{"formula": "tetragonal TaRu", "observed": "volume = 15.37 Å³/atom (diffraction)", "xc": "GGA-PBE", "volume [Å³/atom]": 16.0}
{"formula": "wurtzite CdTe", "xc": "GGA-PBE", "lowest optical phonon at the zone centre (negative if imaginary) [cm⁻¹]": 27.36}
{"formula": "hexagonal VSiC2", "sg": "P6_3mc, no. 186", "xc": "DFT-LDA", "density of states within about 0.2 eV of the Fermi level [states/eV per atom]": 0.541}
{"formula": "monoclinic TiNiGe2Si2", "sg": "C2, no. 5", "xc": "GGA-PBEsol", "volume [Å³/atom]": 14.1}
{"formula": "trigonal ordered In0.75Ga0.25Se0.75S0.25", "sg": "P3m1, no. 156", "case": "under biaxial strain of +0.8% in the (0001) plane", "xc": "PET-OMAD-S+D3(BJ) (machine-learned potential)", "volume [Å³/atom]": 25.7}
{"formula": "trigonal InGa2PAs2", "sg": "P3m1, no. 156", "case": "+3% uniaxial deformation along [11-20]", "xc": "PET-OMat-S (machine-learned potential)", "lowest optical phonon at the zone centre (negative if imaginary) [cm⁻¹]": 44.15}
{"formula": "trigonal Cd3SeTe2", "sg": "P3m1, no. 156", "xc": "AM05", "remark": "doubtful: it includes the strain energy of another functional's geometry", "formation energy [eV/atom]": -0.44}
{"formula": "monoclinic ordered Ga0.5Al0.5P0.5Sb0.5", "sg": "Cm, no. 8", "xc": "PET-MAD-S 1.6 (machine-learned potential)", "lowest optical phonon at the zone centre (negative if imaginary) [cm⁻¹]": 53.51}
{"formula": "monoclinic ScAl2BN4", "sg": "Cm, no. 8", "case": "lattice fixed to that of GaAl2BN4", "xc": "r²SCAN+rVV10", "remark": "doubtful", "electron effective mass [m_e]": 1.25}
{"formula": "tetragonal PbRu2SnO6", "sg": "P4/mmm, no. 123", "xc": "GGA-PBEsol", "spin polarisation near the Fermi level [%]": -4.40}
{"formula": "high-temperature clinoenstatite (MgSiO3)", "sg": "C2/c, no. 15", "case": "under biaxial strain of -0.75% in the (001) plane", "xc": "GGA-PBE", "energy relative to the unstrained cell [meV/atom]": 0.733, "mean in-plane stress, positive in tension [GPa]": -1.353}
{"formula": "thiospinel MgCr2S4", "xc": "GGA-PBEsol", "volume [Å³/atom]": 18.2}
{"formula": "LiAsBr4", "sg": "R-3m", "xc": "PBE+D3(BJ)", "density [g/cm³]": 4.630, "mean distance to the nearest neighbour [Å]": 2.722, "lattice constant a [Å]": 3.915, "lattice constant c [Å]": 32.54, "mean distance from the As site to its 6 nearest neighbours [Å]": 2.748}
{"formula": "rhombohedral ordered Zr0.8Hf0.2O2", "sg": "R-3m, no. 166", "xc": "SevenNet-l3i5 (machine-learned potential)", "formation energy [eV/atom]": -3.32}
{"formula": "rhombohedral MoCo3GeSi3", "sg": "R3, no. 146", "xc": "GGA-PBE", "density of states within about 0.2 eV of the Fermi level [states/eV per atom]": 0.770}
{"formula": "trigonal ordered NbSSe0.5Te0.5", "sg": "P3m1, no. 156", "xc": "MACE-MPA-0 (machine-learned potential)", "remark": "doubtful: it includes the strain energy of another functional's geometry", "formation energy [eV/atom]": -0.79}
{"formula": "trigonal TaReSe3Te", "sg": "P3m1, no. 156", "xc": "GGA-PBE", "computed band gap [eV]": 0.00}
{"formula": "cubic PbHfO3", "sg": "Pm-3m", "observed": "PbHfO3 (Pbam): volume = 13.97 Å³/atom (diffraction)", "xc": "GGA-PBE", "volume [Å³/atom]": 14.5}
{"formula": "Li3Fe3PdO8", "sg": "R-3m", "xc": "r2SCAN meta-GGA", "largest spin moment on one atom [μB]": 4.114}
{"formula": "monoclinic ordered Ga1.5Al1.5Sb1.5As0.5Bi", "sg": "Cm, no. 8", "case": "at 4.5 GPa", "xc": "GGA-PBEsol", "hole mass (harmonic mean over directions) [m_e]": 0.090}
{"formula": "Ca2AuN", "sg": "Fm-3m", "xc": "GGA-PBEsol", "remark": "doubtful: the cell is unstable against strain in DFT", "elastic constant C11 [GPa]": 168.9, "elastic constant C12 [GPa]": 21.28, "elastic constant C44 [GPa]": -24.15}
{"formula": "orthorhombic IrPt", "sg": "Cmmm, no. 65", "xc": "GGA-PBEsol", "volume [Å³/atom]": 14.8}
{"formula": "ZrS2", "case": "sheet, on the lattice of ZrSe2", "xc": "GGA-PBEsol", "mean distance to the nearest neighbour [Å]": 2.604, "height between the outermost atoms [Å]": 3.073, "mean distance from the S site to its 3 nearest neighbours [Å]": 2.604}
{"formula": "monoclinic MgRuO3", "sg": "C2/c, no. 15", "xc": "MACE-MPA-0 (machine-learned potential)", "formation energy [eV/atom]": -1.69}
{"formula": "KLiO8I2", "sg": "R-3m", "case": "at 5 GPa", "xc": "PET-MAD-S 1.6 (machine-learned potential)", "volume [Å³/atom]": 13.8}
{"formula": "Mg3Zr2O7", "sg": "I4/mmm", "xc": "GGA-PBEsol", "volume [Å³/atom]": 13.1}
{"formula": "rhombohedral KYF4", "sg": "R-3m, no. 166", "xc": "GW (G₀W₀@PBE)", "computed smallest direct gap [eV]": 10.45}
{"formula": "B2 AgMg", "observed": "volume = 16.85 Å³/atom (diffraction)", "xc": "PET-MAD-S 1.6 (machine-learned potential)", "volume [Å³/atom]": 18.0}
{"formula": "purple plague (AuAl2)", "sg": "Fm-3m, no. 225", "observed": "volume = 18.00 Å³/atom (diffraction)", "xc": "GGA-PBE", "volume [Å³/atom]": 18.5}
{"formula": "cubic Pb", "sg": "Fm-3m, no. 225", "case": "at 1 GPa", "observed": "Pb (Fm-3m) at ambient pressure: density = 11.35 g/cm³ (rolled); Pb (fcc, Fm-3m) at ambient pressure: a = 4.9 Å (298 K)", "xc": "GGA-PBEsol", "lattice constant a [Å]": 4.902, "density [g/cm³]": 11.68, "mean distance to the nearest neighbour [Å]": 3.466, "shortest distance from Pb to its first shell of neighbours [Å]": 3.466, "longest distance from Pb to its first shell of neighbours [Å]": 3.466, "change in volume [%]": -1.981}
{"formula": "rhombohedral YInN2", "sg": "R-3m, no. 166", "xc": "GGA-PBE", "static dielectric constant": 40.7}
{"formula": "orthorhombic GeO2", "sg": "Fddd, no. 70", "observed": "GeO2 (rutile, P42/mnm): band gap = 4.6 eV (single crystal, spectroscopic ellipsometry)", "xc": "HSE06@PBE", "computed smallest direct gap [eV]": 5.206}